Simulation summary

Calculations on a film of bcc sodium(100) on cubic Co2MnGa(100), coincidence cell 2 with r2SCAN+rVV10 yield an interface separation energy of 1.18 J m-2, a shortest nearest-neighbour distance across the interface of 3.02 Å and a CPD of -1.73 eV. With r2SCAN+rVV10, we obtain for Im-3m K(100) on Cm AlGa3N4(010) [wurtzite (11-20)] (remark: this method failed a lab check: work of separation) an interface separation energy of 0.641 J m-2. Calculations on an AlxGa1−xAs (x = 0.3125)/GaP1−xSbx (x = 0.3125) heterostructure on a (001) GaAs substrate with HSE06+SOC yield a conduction band offset of GaP0.6875Sb0.3125 with respect to Al0.3125Ga0.6875As of 0.0758 eV, a valence band offset of Al0.3125Ga0.6875As with respect to GaP0.6875Sb0.3125 of -0.338 eV, a calculated band gap Eg of Al0.3125Ga0.6875As of 1.72 eV and a calculated band gap Eg of GaP0.6875Sb0.3125 of 1.46 eV. With r2SCAN+rVV10, we obtain for a film of orthorhombic yttrium monosilicide (010) on rhombohedral alumina(01-12) (remark: this method failed a lab check: work of separation) an interface separation energy of 1.13 J m-2. Calculations on the nickel monosilicide/aluminum phosphide (110) contact with r2SCAN with HSE06 band edges (remark: this method failed a lab check: a barrier's change between two contacts on one III–V crystal; this method failed a lab check: a barrier's change between two nitrides or other such compounds on Si or Ge) yield a Schottky barrier to the conduction band of 0.619 eV and a Schottky barrier to the valence band of 1.64 eV. Calculations on P63/mmc Ti3SiC2(0001) on I-42d CuGaS2(101) with r2SCAN+rVV10 with HSE06 band edges (remark: this method failed a lab check: a barrier's change between two metals on one substrate) yield a Schottky barrier to the conduction band of 1.11 eV and a Schottky barrier to the valence band of 1.07 eV. With HSE06+SOC, we obtain for AlAs0.5625P0.4375/Al0.0625Ga0.9375As0.5P0.5 on GaAs(001) a conduction band offset of Al0.0625Ga0.9375As0.5P0.5 with respect to AlAs0.5625P0.4375 of 0.373 eV, a valence band offset of AlAs0.5625P0.4375 with respect to Al0.0625Ga0.9375As0.5P0.5 of -0.537 eV, a calculated band gap Eg of AlAs0.5625P0.4375 of 1.91 eV and a calculated band gap Eg of Al0.0625Ga0.9375As0.5P0.5 of 1.75 eV. With r2SCAN+rVV10 with HSE06 band edges, we obtain for a cubic lanthanum nitride (100)/cubic lanthanum hafnate (110) junction a valence band offset of LaN with respect to La2Hf2O7 of 2.87 eV and a conduction band offset of LaN with respect to La2Hf2O7 of -2.39 eV. Calculations on a film of tetragonal zinc germanium phosphide (110) on half-Heusler DyNiSb(110) with r2SCAN+rVV10 yield an interface separation energy of 1.56 J m-2, a shortest nearest-neighbour distance across the interface of 2.27 Å and an interfacial dipole shift of 1.37 eV. Calculations on a film of trigonal boron oxide (01-11) on orthorhombic germanium difluoride (011) with r2SCAN+rVV10 yield an interface separation energy of 0.261 J m-2, a shortest nearest-neighbour distance across the interface of 1.40 Å and an interfacial dipole shift of 0.320 eV. Calculations on a film of rhombohedral AgScO2(01-12) on tetragonal tin dioxide (100), coincidence cell 3 with r2SCAN+rVV10 yield an interface separation energy of 1.62 J m-2, a shortest nearest-neighbour distance across the interface of 2.08 Å and an interfacial dipole shift of -1.78 eV. Calculations on a film of orthorhombic AlInN2(100) [wurtzite (11-20)] on cubic strontium fluoride (110) with r2SCAN+rVV10 yield an interface separation energy of 1.06 J m-2, a shortest nearest-neighbour distance across the interface of 1.78 Å and an interfacial dipole shift of 2.62 eV. With r2SCAN+rVV10, we obtain for Fddd RuGa2(001) on P-3m1 MgO2H2(0001) an interface separation energy of 0.372 J m-2, a shortest nearest-neighbour distance across the interface of 2.43 Å and an interfacial dipole shift of 0.844 eV. Calculations on a hexagonal magnesium(0001)/rhombohedral ferric oxide (01-12) Schottky contact, coincidence cell 3 with r2SCAN+rVV10 with HSE06 band edges (remark: this method failed a lab check: a barrier's change between two metals on one substrate) yield a Schottky barrier to the conduction band of 1.04 eV and a Schottky barrier to the valence band of 2.40 eV. As measured, MnPdGe (P-62m) has a volume of 15.17 Å³/atom (diffraction). With r2SCAN, we obtain for MnPdGe (P-62m) a V/N of 15.4 Å³ per atom. With r2SCAN+rVV10, we obtain for a film of hexagonal magnesium telluride (11-20) on rosiaite-type lead metaantimonate (10-12) an interface separation energy of 1.43 J m-2, a shortest nearest-neighbour distance across the interface of 1.93 Å and an interfacial dipole shift of 0.397 eV. With r2SCAN+rVV10, we obtain for Pnma GdScO3(110) on P3221 SiO2(10-10) a shortest nearest-neighbour distance across the interface of 1.62 Å. With r2SCAN, we obtain for ZrCuSiAs (111) (P4/nmm) a surface formation energy of 1.51 J m-2. With r2SCAN+rVV10, we obtain for P4/mmm MnAl(001) on P4mm BaTiO3(100) (remark: this method failed a lab check: work of separation) an interface separation energy of 3.16 J m-2. With r2SCAN+rVV10 with HSE06 band edges, we obtain for a monoclinic HZO(001) [ferroelectric hafnia (100)]/pyrochlore calcium pyrotantalate (100) junction a valence band offset of HfZrO4 with respect to Ca2Ta2O7 of -2.98 eV and a conduction band offset of HfZrO4 with respect to Ca2Ta2O7 of -0.970 eV. With r2SCAN+rVV10, we obtain for a film of bcc tantalum(110) on tetragonal palladium sulfide (110) (remark: this method failed a lab check: work of separation) an interface separation energy of 4.00 J m-2. With r2SCAN+rVV10 with HSE06 band edges, we obtain for an orthorhombic antimony trisulfide (100)/cubic strontium titanate (100) junction, coincidence cell 2 a valence band offset of Sb2S3 with respect to SrTiO3 of 1.31 eV and a conduction band offset of Sb2S3 with respect to SrTiO3 of -0.245 eV. With r2SCAN+rVV10 with HSE06 band edges, we obtain for tin monosulfide/In2Se3-tet bilayer (remark: this method failed a lab check: barrier for holes) a valence band offset of In2Se3-tet with respect to SnS of -0.383 eV. With r2SCAN+rVV10, we obtain for a film of trigonal silicon ditelluride (10-10) on monoclinic alumina(100) a shortest nearest-neighbour distance across the interface of 3.21 Å and an interfacial dipole shift of -0.0280 eV. With HSE06+SOC, we obtain for a zinc oxide/Mg0.0625Cd0.25Zn0.6875O heterostructure on a (0001) ZnO substrate (remark: this method failed a lab check: barrier for holes) a valence band offset of ZnO with respect to Mg0.0625Cd0.25Zn0.6875O of -0.0428 eV. Calculations on a tetragonal barium hydride iodide (001)/cubic scandium oxide (100) junction with r2SCAN+rVV10 with HSE06 band edges yield a valence band offset of BaHI with respect to Sc2O3 of 1.63 eV and a conduction band offset of BaHI with respect to Sc2O3 of -0.562 eV. Calculations on 1L-MoTe2 contacted by vanadium nitride (100) with r2SCAN+rVV10 with HSE06 band edges (remark: this method failed a lab check: a barrier's change between two contacts, against spectra) yield a Schottky barrier to the conduction band of 0.339 eV and a Schottky barrier to the valence band of 1.04 eV. With r2SCAN+rVV10, we obtain for Fm-3m SrTe(100) on Fm-3m RbBr(100), fit 2 an interface separation energy of 0.212 J m-2, a shortest nearest-neighbour distance across the interface of 3.36 Å and an interfacial dipole shift of 0.461 eV. With r2SCAN, we obtain for Ti3ZnB4 (Pmmm) a density ρ of 5.17 g/cc, an energy relative to competing phases of 14 meV atom⁻¹, an energy of cohesion of 5.93 eV per atom and a total density of states (TDOS) at EF of 0.18 per eV per atom. With r2SCAN+rVV10 with HSE06 band edges, we obtain for a fcc aluminum(111)/trigonal hafnium disulfide (0001) Schottky contact (remark: this method failed a lab check: a barrier's change between two metals on one substrate) a Schottky barrier to the conduction band of 0.242 eV and a Schottky barrier to the valence band of 1.60 eV. Calculations on Pm-3m SrZrO3(100) on Fd-3m ZnFe2O4(100) with r2SCAN+rVV10 yield an interface separation energy of 2.29 J m-2, a shortest nearest-neighbour distance across the interface of 1.76 Å and an interfacial dipole shift of -0.864 eV. With r2SCAN, we obtain for MgPt on amorphous HfO2 (remark: a learned potential made the glass; this method failed a lab check: effective work function on HfO₂) an effective work function (EWF) of 3.79 eV.